## YPt₂P₂ (P4/nmm)
r2SCAN results
average volume per atom: 17 A^3/atom

## SeTe (C2/m), (001)-plane biaxial strain: -2%
r²SCAN+D3(BJ) results
average volume per atom: 30 A^3/atom

## AuCu₃ (I4/mmm), +4.5% [001] uniaxial strain
PBEsol results
average volume per atom: 13 A^3/atom
experimental value: unstrained AuCu3 (Pm-3m): volume = 13.08 Å³/atom (diffraction)

## YCuGe (P-6m2)
rVV10 results
average volume per atom: 20 A^3/atom

## Ti₅Ta (P-62m)
EAM (force field) results
average volume per atom: 18 A^3/atom

## Au₉InSn₂ (P-6m2)
PBEsol results
average volume per atom: 21 A^3/atom

## wurtzite lithium bromide (P6₃mc)
PET-OMAD-S (machine-learned potential) results
average volume per atom: 24 A^3/atom
experimental value: LiBr (Fm-3m): volume = 20.81 Å³/atom (diffraction)

## ZnTiF6 (P-31c)
PBEsol results
average volume per atom: 13 A^3/atom